At the GGA-PBE level, Co₂GdSi₂ (I4/mmm) (-2.4% [001] uniaxial strain) shows a lattice parameter a of 3.923 Å, a unit cell dimension c of 9.574 Å, a density ρ of 7.465 g cm⁻³, a mean nearest-neighbour distance of 2.429 Å, a shortest bond length from Gd to its first coordination sphere of 3.038 Å and a longest Gd–X distance (X = first-shell neighbor) of 3.095 Å. As measured, unstrained Co2GdSi2 (tetragonal ThCr2Si2 type, I4/mmm) has a = 3.911, c = 9.803 Å (powder X-ray diffraction). According to DFT-LDA, Mg₃Na₂Te₄ (P4̄3m) has a lattice parameter a of 6.603 Å, a density ρ of 3.630 g cm⁻³ and a mean nearest-neighbour distance of 2.838 Å. According to GGA-PBEsol, bct Sn (I4/mmm) has a lattice parameter a of 3.877 Å, a unit cell dimension c of 3.483 Å, a density ρ of 7.530 g cm⁻³ and a mean nearest-neighbour distance of 3.248 Å. In experiments on it, a = 3.182, c = 5.831 Å (diffraction). In experiments on Sn (white tin (tetragonal), I41/amd), the density is 7.31 g/cm³. At the GGA-PBEsol level, chalcopyrite CuBS₂ ((001) biaxial strain, ε = +1%) shows a lattice parameter a of 4.987 Å, a unit cell dimension c of 8.908 Å, a density ρ of 4.151 g cm⁻³, a mean nearest-neighbour distance of 2.018 Å, a shortest bond length from S to its first coordination sphere of 1.941 Å and a longest S–X distance (X = first-shell neighbor) of 1.941 Å. Experiment gives unstrained CuBS2 (I-42d) a = 5.044, c = 8.947 Å (powder X-ray diffraction).